Calculated properties

wurtzite AlP (space group P63mc, No. 186), neutral interstitial F (F_i), 36-atom supercell, P-rich conditions
functional: r2SCAN meta-GGA
E_f: -1.99 eV

Ni2AlAs (space group Pmc21), (010) surface, 11.1 Å film
functional: DFT (PBEsol)
mean nearest-neighbour distance: 2.320 Å
separation of the film's two opposite outermost atomic planes: 10.39 Å
shortest nearest-neighbor distance: 2.225 Å

NbS2 (space group P42/mnm), (001) surface, 4.9 Å film
functional: DFT (PBEsol)
calculated energy band gap: 0.00 eV
lab value: bulk NbS2 (phase not stated): band gap 0 eV (a metal, no gap)

cubic ordered Al0.25Ga0.75P (space group P-43m, No. 215), substitutional Ni impurity at the Ga site (Ni_Ga), 1/12 substitution
functional: r2SCAN meta-GGA
net spin magnetic moment per cell: 3 Bohr magnetons
largest single-site spin moment (m_max): 1.267 Bohr magnetons

trigonal ordered W0.5Mo0.5SeTe (space group P3m1, No. 156), neutral vacant Mo site (Va_Mo) (next to 6 Se), pure-element reservoirs, 36-atom supercell
functional: PET-OMat-S (machine-learned potential)
remark: doubtful: it includes the strain energy of another functional's geometry
E_f: 4.46 eV

WN (space group P63mc), neutral W vacancy, 36-atom cell
functional: DFT (PBEsol)
average outward relaxation of the first-neighbor shell around the defect: 0.048 Å
max. displacement of host atoms: 0.226 Å

monoclinic ordered Ge0.25Si0.75O2 (space group C2/m, No. 12), substitutional N impurity at the O site (N_O) (site 1 of 3), 1/24 substitution
functional: DFT (PBEsol)
net spin magnetic moment per cell: 1 Bohr magnetons

orthorhombic Hf3Si3P8 (space group Imm2, No. 44), substitutional Zr impurity at the Hf site (Zr_Hf) (site 1 of 2), 1/6 substitution
functional: PET-OMAD-S (machine-learned potential)
ΔE_sub: -0.01 eV

HfTiS2Se2, sheet
functional: rev-vdW-DF2
electron work function: 5.57 eV

orthorhombic PtPd2Ni3Si3 (space group Amm2, No. 38)
functional: MACE-MPA-0 (machine-learned potential)
remark: without LO-TO splitting
highest phonon wavenumber at q = 0 (without LO–TO splitting): 361 cm^-1

orthorhombic ordered Mg0.5Zn0.25Hg0.25S0.25Te0.75 (space group Pmm2, No. 25)
functional: DFT-LDA
CBM effective mass: 0.11 m₀

tetragonal CeRuPO(100) (space group P4/nmm, No. 129), film thickness 4.0 Å
functional: CHGNet 0.3.0 (machine-learned potential)
surface energy per unit area: 0.85 J m-2

tetragonal ordered SnPbSe0.5S1.5 (space group P4/mmm, No. 123)
functional: r2SCAN meta-GGA
remark: doubtful: it includes the strain energy of another functional's geometry
heat of formation: -0.52 eV atom⁻¹

monoclinic ordered Sn0.25Ge0.75S0.5Se0.5 (space group Pm, No. 6), 2D sheet, number of layers: 1
functional: HSE06@PBE
calculated energy band gap: 1.85 eV

orthorhombic HfSnO4 (space group Cmmm, No. 65), neutral vacant O site (Va_O) (next to 1 Hf and 2 Sn), pure-element reservoirs, 24-atom supercell
functional: TPSS
remark: doubtful: it includes the strain energy of another functional's geometry
E_f: 4.35 eV

tetragonal ordered Hf0.5Zr0.5C (space group P4/mmm, No. 123), neutral Zr-on-Hf antisite defect (Zr_Hf), pure-element reservoirs, 32-atom supercell
functional: DFT (PBE)
E_f: 0.17 eV

InGa2Al2As5 (space group I-4m2)
functional: DFT (PBEsol)
average volume per atom: 23.8 A^3/atom

L12 FeNi3 (space group Pm-3m, No. 221)
functional: DFT (PBEsol)
average volume per atom: 10.6 A^3/atom
lab value: volume 11.14 Å³/atom (diffraction)

orthorhombic ordered Hf0.5Zr0.5N(100) (space group Pmmn, No. 59), film thickness 9.4 Å
functional: DFT (PBE)
electron work function: 3.75 eV

rhombohedral MoAsF (space group R3m, No. 160), 2D sheet, 2L
functional: HSE03
calculated Eg (direct): 1.695 eV

rhombohedral MgAu2TiGe2 (space group R3m, No. 160), substitutional Sb impurity at the Ge site (Sb_Ge) (10-fold site), 1/8 substitution
functional: DFT (PBEsol)
lattice constant a: 4.311 Å
c: 21.42 Å
⟨dNN⟩ (dopant site, 10-fold coordination): 2.962 Å
lattice volume change on a per-atom basis: 2.001 %

ZrNiSi2 (space group Pmn21), (100) surface, 5.8 Å film
functional: optB86b-vdW
electron work function: 4.29 eV

monoclinic In4Ga2PAs5 (space group Cm, No. 8)
functional: DFT (PBEsol)
average bond length from Ga to its 4 closest atoms: 2.471 Å

InSb, (110) surface slab, ~12 Å thick
functional: r2SCAN meta-GGA
electron affinity: 3.98 eV

CrSi2 (space group I4/mmm), (110) surface, 8.6 Å film
functional: DFT (PBEsol)
remark: doubtful
electron work function: 4.36 eV
lab value: CrSi2 (P6222): work function 3.9 eV (approximate mid-value of reported values)

orthorhombic Al2SnO5 (space group Cmcm, No. 63)
functional: DFT (PBEsol)
CBM effective mass: 0.38 m₀

monoclinic ordered WS0.5Se1.5 (space group P21/m, No. 11), 2D sheet, number of layers: 1
functional: HSE06@PBE
calculated energy band gap: 2.19 eV

orthorhombic ordered Zr0.5Hf0.5O2(010) (space group Pmmn, No. 59), film thickness 7.1 Å
functional: HSE06@PBE
calculated Eg (direct): 5.519 eV

orthorhombic CdAs(010) (space group Pbca, No. 61), film thickness 11.7 Å
functional: HSE06@PBE
calculated energy band gap: 0.97 eV

rhombohedral ordered In0.2Al0.8P(11-20) (space group R3m, No. 160), film thickness 3.9 Å
functional: PBE+D3(BJ)
ionization potential (IP): 6.18 eV

HfZr2N3 (space group P-3m1)
functional: DFT (PBEsol)
lattice constant a: 3.204 Å
c: 7.863 Å
calculated density: 9.573 g/cc
mean nearest-neighbour distance: 2.251 Å
shortest nearest-neighbor distance: 2.237 Å

orthorhombic ordered CsYCdTe0.5Se2.5 (space group Amm2, No. 38)
functional: PET-OMat-S+D3(BJ) (machine-learned potential)
average volume per atom: 32.3 A^3/atom